Computed values

| compound | symmetry | system | method | result | experiment |
|---|---|---|---|---|---|
| Sr3Cu4As4 | P-3m1 | - | DFT (r2SCAN) | unit-cell parameter a 4.172 angstrom; unit cell dimension c 15.73 angstrom | - |
| Ba2Au3AgGa4 | No. 21 | Cs_Ba, sublattice concentration 1/6 | DFT-PBEsol | unit-cell parameter a 6.528 angstrom; cell length b 6.563 angstrom; unit cell dimension c 10.45 angstrom; mean dopant-site bond length (CN = 18) 3.585 angstrom; volumetric strain based on volume per atom 1.120 % | - |
| CdSb2 | P-3m1 | - | DFT (r2SCAN) | unit-cell parameter a 4.200 angstrom; unit cell dimension c 5.545 angstrom; mass density 6.977 g/cm^3; ⟨dNN⟩ 3.022 angstrom; shortest interatomic contact 2.994 angstrom | - |
| In2F3 | No. 2 | - | DFT-PBEsol | unit-cell parameter a 4.417 angstrom; cell length b 5.906 angstrom; unit cell dimension c 7.712 angstrom | - |
| half-Heusler NiMnSb | - | - | DFT-PBEsol | unit-cell parameter a 5.819 angstrom | a = 5.92 Å (C1_b half-Heusler) |
| NiPo | No. 194 | Au_Ni, sublattice concentration 1/16 | DFT (r2SCAN) | unit-cell parameter a 4.205 angstrom; unit cell dimension c 5.386 angstrom; mean dopant-site bond length (CN = 8) 2.864 angstrom; volumetric strain based on volume per atom 2.130 % | - |
| In3GaN2As2 | Amm2 | Si substituting for Ga, 1 in 4 | DFT (r2SCAN) | unit-cell parameter a 4.010 angstrom; cell length b 7.735 angstrom; unit cell dimension c 10.61 angstrom; mean dopant-site bond length (CN = 2) 1.715 angstrom; volumetric strain based on volume per atom 2.448 % | - |
| AcHO2 | P21 | - | hybrid DFT (HSE06) | unit-cell parameter a 4.483 angstrom; cell length b 4.088 angstrom; unit cell dimension c 6.647 angstrom | - |
| Ba2Ta2O7 | No. 63 | Cs_Ba (12-fold site), sublattice concentration 1/8 | DFT (r2SCAN) | unit-cell parameter a 4.050 angstrom; cell length b 27.22 angstrom; unit cell dimension c 5.903 angstrom; mean dopant-site bond length (CN = 12) 2.935 angstrom; volumetric strain based on volume per atom 0.027 % | - |
| Ta4Al2CN | No. 164 | P_N, sublattice concentration 1/4 | DFT (r2SCAN) | unit-cell parameter a 3.056 angstrom; unit cell dimension c 14.25 angstrom; mean dopant-site bond length (CN = 6) 2.348 angstrom; volumetric strain based on volume per atom 2.949 % | - |
| Hf4Bi2SbP | P-3m1 | - | DFT (r2SCAN) | unit-cell parameter a 3.958 angstrom; unit cell dimension c 13.58 angstrom | - |
| ZrNi2Al5 | I4/mmm | - | DFT (r2SCAN) | unit-cell parameter a 3.997 angstrom; unit cell dimension c 14.49 angstrom | a = 4.023 Å (tetragonal) |
| TaPd2 | - | (001)-oriented film, ≈12-Å-thick layer | DFT-PBEsol | unit-cell parameter a 3.338 angstrom; ⟨dNN⟩ 2.716 angstrom; vertical distance between the top and bottom atoms 11.00 angstrom | - |
| Cu2CdGeS3Te | No. 8 | Cl_S (site 1 of 2), sublattice concentration 1/12 | DFT (r2SCAN) | unit-cell parameter a 7.927 angstrom; cell length b 7.900 angstrom; unit cell dimension c 6.914 angstrom; mean dopant-site bond length (CN = 4) 2.614 angstrom; volumetric strain based on volume per atom 1.154 % | - |
| Zr2VTe6 | No. 12 | - | rVV10 | unit-cell parameter a 15.05 angstrom; cell length b 3.929 angstrom; unit cell dimension c 9.565 angstrom; mass density 6.166 g/cm^3; ⟨dNN⟩ 2.854 angstrom; lattice angle β of the conventional cell 107.9 ° | - |
| CrB-type YSi | No. 63 | - | DFT (r2SCAN) | unit-cell parameter a 4.285 angstrom; cell length b 10.57 angstrom; unit cell dimension c 3.836 angstrom; mass density 4.472 g/cm^3; ⟨dNN⟩ 2.726 angstrom; shortest interatomic contact 2.494 angstrom | a = 4.251, b = 10.526, c = 3.826 Å (on the paper's own axes), density 4.53 g/cm³ (X-ray) |